Simulation summary

Formula  Symmetry  System  Method  Remark  Magnetic moment per atom [Bohr magnetons per atom]  experimental value
BaCrNiAs2  I-4m2, tetragonal  (100) in-plane biaxial strain of +1.2%  r2SCAN+rVV10  doubtful  0.40  -
Cu2SnSiO6  Pmm2, orthorhombic  -  HSE06+D3(BJ)  not the ground state  0.20  -
MnCo3  R-3m  -  HISS  -  2.50  Co0.75Mn0.25 (alloy, Fm-3m): saturation moment per atom = 0.5 μB (magnetisation)
Ba2FeSbO6  Fm-3m, cubic  -  SCAN  not the ground state  0.50  -
WNi4  R-3m  on the lattice of WPd4  r2SCAN  -  0.59  -
L12 MnPt3  Pm-3m, cubic  (111) in-plane biaxial strain of -1%  OFR2  -  1.07  unstrained MnPt3 (Pm-3m): saturation moment per atom = 1.01 μB
Co2FeGa  P4/mmm, tetragonal  -  HISS  -  1.51  Co2FeGa (Fm-3m): saturation moment per atom = 1.292 μB
Cs2MnCl4Br2  I4/mmm, tetragonal  -  BLYP  -  0.33  -
ErHBr2  P63/mmc, hexagonal  -  LDA  -  0.73  -
TiZn  P4/mmm, tetragonal  -  LDA  -  0.00  -
ErAuCu4  F-43m  +2.4% biaxial strain in the (001) plane, other dimensions held  HSE06  doubtful: the run may have ended in a false, metastable or unconverged electronic or spin state  0.47  -
LaFe2Ga2  I4/mmm, tetragonal  -  optPBE-vdW  -  0.67  -
L12 Ni3In  -  under uniaxial strain of +2.4% in the [001] direction, other dimensions fixed  AM05  -  0.18  -
PtFe2Ni  R-3m, rhombohedral  -  LDA (VWN)  -  1.58  -
Co3Ni  P-6m2  -  PBEsol+SOC  -  1.37  -
Rb2FeRuO6  R3m, rhombohedral  -  r2SCAN  -  0.18  -